DFT results

Formula & Space group & Method & V/N [Å³ per atom] & experimental value \\
\hline
SnZr$_4$Se$_{10}$ & C2/m, no. 12 & r2SCAN+D3(BJ) & 25.8 & - \\
CuAuCs$_2$Se$_2$ & C2/m, no. 12 & DFT (PBEsol) & 36.8 & - \\
NiPd$_2$CoFe$_4$ & I4/mmm, no. 139 & MACE-MPA-0 (machine-learned potential) & 12.8 & - \\
Mg$_6$Ba$_2$Si$_2$Ge & Amm2, no. 38 & r2SCAN meta-GGA & 26.0 & - \\
bismuth(III) selenide & C2/m, no. 12 & PET-OMat-S+D3(BJ) (machine-learned potential) & 28.4 & Bi2Se3 (R-3m): volume 28.38 Å³/atom (diffraction) \\
BaIn2Te4 & P4/nbm & r2SCAN meta-GGA & 38.7 & - \\
PdPtMg$_3$ & Cmcm, no. 63 & r2SCAN meta-GGA & 16.7 & - \\
Zn$_3$AuPt$_2$Y$_3$ & P$\bar{6}$2m, no. 189 & r2SCAN meta-GGA & 19.8 & - \\
HgZnMg$_6$Se$_6$Te$_2$ & Cm, no. 8 & SCAN+rVV10 & 27.3 & - \\
PtAuGa2 & Pmc21 & DFT (PBEsol) & 16.5 & - \\
ZrMg & P4/nmm, no. 129 & r2SCAN meta-GGA & 22.9 & - \\
SrRuSi3 & I4mm & r2SCAN meta-GGA & 18.2 & - \\